First-principles data

Hf$_2$Ti$_2$IrCu in P4/mmm; WC; DOS near E$_F$ (about ±0.2 eV): 0.485 states/eV per atom
Ag$_2$AlGaS$_4$ in I$\bar{4}$2m; MVS; electron effective mass: 0.26 m0
B$_{13}$O$_2$ in R$\bar{3}$m; DFT (LDA) (remark: doubtful: the average over energy may be far from the value at the Fermi level itself, and can even change the other way); DOS near E$_F$ (about ±0.4 eV): 0.182 states/eV per atom
YPd$_6$Sb in P4/mmm; DFT (r2SCAN); DOS near E$_F$ (about ±0.2 eV): 0.422 states/eV per atom
KNbO$_3$ (potassium metaniobate) in Pm$\bar{3}$m, +1% uniaxial strain along [001]; DFT-PBEsol; mean atomic volume: 12.7 A^3/atom; vs observed: unstrained KNbO3 (P4mm): volume 12.98 Å³/atom (diffraction)
Ni$_2$CuSn in Fm$\bar{3}$m; CHGNet 0.3.0 (machine-learned potential); mean atomic volume: 13.3 A^3/atom; vs observed: volume 13.05 Å³/atom (diffraction)
ScTi2Mn3 in P4/mmm; MS-B86bl (remark: doubtful); DOS near E$_F$ (about ±0.2 eV): 0.979 states/eV per atom; spin polarization around the Fermi energy: -75.63 %; max. atomic spin moment m$_s$: 1.634 μ_B
SrMn$_2$Te$_3$ in P$\bar{3}$m1; optB88-vdW (remark: not the ground state); DOS near E$_F$ (about ±0.2 eV): 0.148 states/eV per atom; spin polarization around the Fermi energy: 6.60 %; max. atomic spin moment m$_s$: 4.605 μ_B
CsTiSe$_2$ in C2/c, -2% biaxial strain in the (100) plane; DFT (r2SCAN) (remark: doubtful); electron effective mass: 1.95 m0
Ru$_2$VO$_6$ in P4$_2$/mnm; PET-OMat-S (machine-learned potential) (remark: doubtful: it relaxed to a cell whose proportions differ from the given one's by over 8%); single-crystal elastic constant C44: 111.3 GPa; ν (Hill average): 0.300; longitudinal wave velocity of the polycrystalline aggregate: 7.594 km s⁻¹; polycrystalline transverse sound velocity: 4.059 km s⁻¹; Θ$_D$ (elastic): 614.3 K
In5SnSb2AsTe in P1, +1% biaxial strain in the (001) plane; BEEF-vdW; mean atomic volume: 37.0 A^3/atom
MnCo$_3$ in P6$_3$/mmc, +1% biaxial strain in the (0001) plane; PBEsol+DMFT; highest long-lived on-site d-electron moment in the paramagnetic (PM) phase: 1.289 μ_B; largest instantaneous d-shell moment m$_{inst}$: 2.409 μ_B; quasiparticle mass renormalization: 1.992
Pt$_2$CuAgGa$_4$ in Pm; DFT (r2SCAN); mean atomic volume: 16.0 A^3/atom
InAlTe$_2$ in I4/mcm; MN12-SX; calculated electronic band gap: 1.16 eV
Zr$_2$PtS$_6$ in P$\bar{3}$m1; r2SCAN+rVV10; calculated smallest direct gap: 1.438 eV
Ca3SiN3 in R-3, on the lattice of Sr3SiN3; DFT (r2SCAN); directionally averaged hole effective mass (harmonic mean): 0.773 m0